Benchmark for huntite-type GdFe3(BO3)4

Volume: calculated: DFT-PBEsol 9.95 Å³/atom; DFT-PBE 10.31 Å³/atom; HSE06+D3 9.87 Å³/atom; BLYP 10.6 Å³/atom; DFT-HSE06 10.02 Å³/atom; PBE+U 10.38 Å³/atom; revPBE 10.55 Å³/atom; DFT (LDA) 9.6 Å³/atom; r²SCANh 9.96 Å³/atom; PBE0 10.02 Å³/atom; DFT-r2SCAN 10.01 Å³/atom; rVV10 10.34 Å³/atom; r²SCAN+D3 9.96 Å³/atom; r²SCAN0 9.87 Å³/atom | experiment: 9.87 Å³/atom (297 K, diffraction)
Lattice constant a: calculated: BEEF-vdW 9.669 Å; DFT (LDA) 9.467 Å; DFT-r2SCAN 9.565 Å; optB86b-vdW 9.606 Å; BLYP 9.703 Å; r²SCAN+D3 9.557 Å; DFT-PBEsol 9.556 Å; DFT-HSE06 9.551 Å; r²SCAN+D4 9.556 Å; RPBE 9.712 Å; rev-vdW-DF2 9.61 Å; DFT-PBE 9.638 Å; PBE0 9.551 Å; AM05 9.562 Å | experiment: 9.52 Å (trigonal huntite type, single crystal, 293 K, hexagonal setting, single-crystal X-ray diffraction)
Highest zone-center phonon (calculated without LO-TO splitting): calculated: r²SCAN+U 1295 cm⁻¹ | experiment: 1280 cm⁻¹ (295 K, polarized Raman scattering); 1302 cm⁻¹ (powder, IR absorption in KBr)
Lattice constant c: calculated: vdW-DF2 7.817 Å; r²SCAN+rVV10 7.542 Å; rVV10 7.67 Å; revPBE 7.782 Å; HSEsol 7.515 Å; DFT-HSE06 7.61 Å; DFT-PBEsol 7.545 Å; DFT-r2SCAN 7.582 Å; r²SCAN+D3 7.555 Å; r²SCANh 7.571 Å; optB86b-vdW 7.578 Å; DFT (LDA) 7.424 Å; PBE0 7.607 Å; DFT-PBE 7.692 Å | experiment: 7.544 Å (trigonal huntite type, single crystal, 293 K, hexagonal setting, single-crystal X-ray diffraction)